Simulation summary

Q: What does DFT-PBE give for ordered Rb0.75Cs0.25Cl0.75I0.25 in #221?
A: The lattice constant a is 7.040 Å.

Q: What does DFT-PBEsol give for a selenium dopant on an arsenic site (next to 3 Al and 3 Ga) in ordered Ga0.25Al0.75As in #12 (-1.2% equibiaxial strain parallel to (11-20), Se doping level 25%)?
A: The lattice constant a is 6.411 Å, the lattice constant b is 3.797 Å, the lattice constant c is 11.95 Å, the mean distance from the doped site to its 6 nearest neighbours is 2.736 Å and the change in volume per atom is 0.441 %.

Task: estimate the DFT-PBEsol result for zircon LuVO4.
Answer: lattice constant a 6.966 Å, lattice constant c 6.157 Å, density 6.446 g/cm³, mean distance to the nearest neighbour 1.793 Å and shortest distance between two atoms 1.708 Å
As measured, it has a = 7, c = 6.21 Å (ZrSiO4 type) and a density of 6.23 g/cm³ (zircon type).

Task: estimate the DFT-PBE result for Sn substituting for As (site 3 of 6) in In5AlAs6 in Cm (16.7% Sn).
Answer: lattice constant a 22.89 Å, lattice constant b 4.347 Å, lattice constant c 7.591 Å, mean distance from the doped site to its 4 nearest neighbours 2.786 Å and change in volume per atom 4.450 %

Task: estimate the rev-vdW-DF2 result for a gallium dopant on a germanium site in GeBiSbTe4 in #160 (substituted fraction x = 1/4).
Answer: lattice constant a 4.302 Å, lattice constant c 41.47 Å, mean distance from the doped site to its 3 nearest neighbours 2.854 Å and change in volume per atom -0.532 %

Task: estimate the DFT-PBE result for InGa3Sb4 in R3m.
Answer: lattice constant a 4.473 Å, lattice constant c 43.81 Å, density 5.322 g/cm³, mean distance to the nearest neighbour 2.709 Å and shortest distance between two atoms 2.687 Å

Q: What does DFT-PBE give for a gallium dopant on an aluminum site (site 1 of 4) in TaTiAl8 in #10 (substituted fraction x = 1/32)?
A: The lattice constant a is 5.128 Å, the lattice constant b is 2.945 Å, the lattice constant c is 11.27 Å, the mean distance from the doped site to its 12 nearest neighbours is 2.893 Å and the change in volume per atom is 0.013 %.

Task: estimate the DFT (r2SCAN) result for O substituting for N (site 4 of 6) in Al3InB2N6 in P1 (5.56% O).
Answer: lattice constant a 4.779 Å, lattice constant b 5.213 Å, lattice constant c 5.200 Å, mean distance from the doped site to its 2 nearest neighbours 1.649 Å and change in volume per atom 0.568 %

Task: estimate the DFT-PBE result for a cobalt dopant on a gallium site in ordered Sc0.5In0.25Ga0.25N in #139 (substituted fraction x = 1/4).
Answer: lattice constant a 4.535 Å, lattice constant c 8.925 Å, mean distance from the doped site to its 6 nearest neighbours 2.124 Å and change in volume per atom -0.316 %

Q: What does DFT-PBEsol give for MgCuAl2 in #63?
A: The lattice constant a is 3.988 Å, the lattice constant b is 9.234 Å, the lattice constant c is 7.057 Å, the density is 3.625 g/cm³, the mean distance to the nearest neighbour is 2.524 Å and the shortest distance between two atoms is 2.489 Å.
As measured, MgCuAl2 (Cmcm) has a = 4.012, b = 9.265, c = 7.124 Å (diffraction, on the paper's own axes).

Q: What does DFT-PBE give for a nitrogen dopant on a carbon site in TaC in #139 (doped at 1 in 16, biaxially strained by -1.6% in the (001) plane)?
A: The lattice constant a is 3.116 Å, the lattice constant c is 4.491 Å, the mean distance from the doped site to its 6 nearest neighbours is 2.277 Å and the change in volume per atom is -0.041 %.

Task: estimate the PBE+D3(BJ) result for a phosphorus dopant on a sulfur site (site 2 of 2) in ordered HfS0.5Se0.5Te in #8 (substituted fraction x = 1/4).
Answer: lattice constant a 26.26 Å, lattice constant b 3.754 Å, lattice constant c 6.519 Å, mean distance from the doped site to its 3 nearest neighbours 2.516 Å and change in volume per atom -0.402 %

Task: estimate the PBE+D3(BJ) result for a silicon dopant on an antimony site in Sb2Te3 in #166 (substituted fraction x = 1/14).
Answer: lattice constant a 4.236 Å, lattice constant c 29.90 Å, mean distance from the doped site to its 6 nearest neighbours 2.893 Å and change in volume per atom -1.465 %

Q: What does DFT-PBEsol give for PbB2SnO6 in #148?
A: The lattice constant a is 4.979 Å and the lattice constant c is 16.90 Å.

Task: estimate the DFT (r2SCAN) result for SnGeSi10 in #8.
Answer: lattice constant a 14.57 Å, lattice constant b 3.906 Å, lattice constant c 9.369 Å and β of the conventional cell 106.1 °

Q: What does DFT (r2SCAN) give for MgYTl in #189?
A: The lattice constant a is 7.530 Å and the lattice constant c is 4.630 Å.
As measured, MgYTl (P-62m) has a = 7.505, c = 4.598 Å (diffraction).

Q: What does DFT-PBEsol give for a zinc dopant on a silver site in AgAl6 in #12 (substituted fraction x = 1/4)?
A: The lattice constant a is 9.042 Å, the lattice constant b is 4.028 Å, the lattice constant c is 6.327 Å, the mean distance from the doped site to its 12 nearest neighbours is 2.832 Å and the change in volume per atom is -0.710 %.

Task: estimate the DFT-PBEsol result for a sulfur dopant on a nitrogen site (site 2 of 2) in δ-MoN in #186 (dopant: S, 4.17%).
Answer: lattice constant a 5.716 Å, lattice constant c 5.648 Å, mean distance from the doped site to its 6 nearest neighbours 2.296 Å and change in volume per atom 1.911 %

Task: estimate the DFT-PBEsol result for vacancy-ordered double perovskite Cs2TeCl6.
Answer: lattice constant a 10.43 Å, density 3.552 g/cm³, mean distance to the nearest neighbour 2.798 Å and mean distance from Cl to its nearest neighbour 2.545 Å
Measurements on Cs2TeCl6 (Fm-3m) find a = 10.45 Å (J1_1 (K2PtCl6 type)) and a density of 3.5 g/cm³ (K2PtCl6 type, 298 K, pycnometry in CCl4).

Task: estimate the PBE+D3(BJ) result for ordered MoSSe0.5Te0.5 in #156.
Answer: lattice constant a 3.261 Å and lattice constant c 12.55 Å

Task: estimate the rev-vdW-DF2 result for Ge2C3 in #160.
Answer: lattice constant a 2.907 Å, lattice constant c 46.57 Å, density 5.298 g/cm³, mean distance to the nearest neighbour 1.807 Å and mean spacing of the layers 15.52 Å

Task: estimate the DFT-PBEsol result for Cu2NCl in C2.
Answer: lattice constant a 4.974 Å, lattice constant b 5.033 Å, lattice constant c 5.364 Å, density 4.587 g/cm³, mean distance to the nearest neighbour 1.932 Å and β of the conventional cell 107.9 °

Q: What does DFT-PBEsol give for InGa3Al2P6 in R3?
A: The lattice constant a is 6.738 Å and the lattice constant c is 19.25 Å.

Task: estimate the DFT-PBE result for a nitrogen dopant on an oxygen site (next to 1 Cd, 1 Mg and 2 Zn) in MgCdZnO3 in #36 (dopant: N, 16.7%).
Answer: lattice constant a 3.384 Å, lattice constant b 18.33 Å, lattice constant c 5.292 Å, mean distance from the doped site to its 4 nearest neighbours 2.087 Å and change in volume per atom 0.339 %